Computed values

Crystal & Space group & Case & Functional & Remark & Theoretical band gap [eV] & measured \\
\hline
MgCuIn & No. 107 & - & HSE & - & 0.00 & - \\
Se$_2$S & No. 5 & -1.2% isotropic strain within the (010) plane & HSE06+D3(BJ) & - & 2.10 & - \\
stannite Cu$_2$CdSnSe$_4$ & No. 121 & (100) in-plane biaxial strain of -3.6%, no out-of-plane cell relaxation & TPSSh & - & 0.44 & unstrained Cu2CdSnSe4 (I-42m): band gap 0.96 eV \\
NiAg$_3$ & No. 123 & - & DFT-LDA & - & 0.00 & - \\
Ge$_2$TeSe$_4$S$_2$ & No. 5 & uniaxially strained by -3% along [010], zero transverse strain & HSE & doubtful & 0.21 & - \\
Zn$_2$STe & No. 160 & - & GGA-PBEsol & - & 0.28 & ZnS0.5Te0.5 (alloy): band gap 2.36 eV \\
Hf2SnSSe5 & Cm & - & r2SCANh & - & 0.81 & - \\
Sc6Bi2SbS3 & C2/m & +1.6% uniaxial strain along [010] & r2SCAN+D3(BJ)-ATM+SOC & - & 0.00 & - \\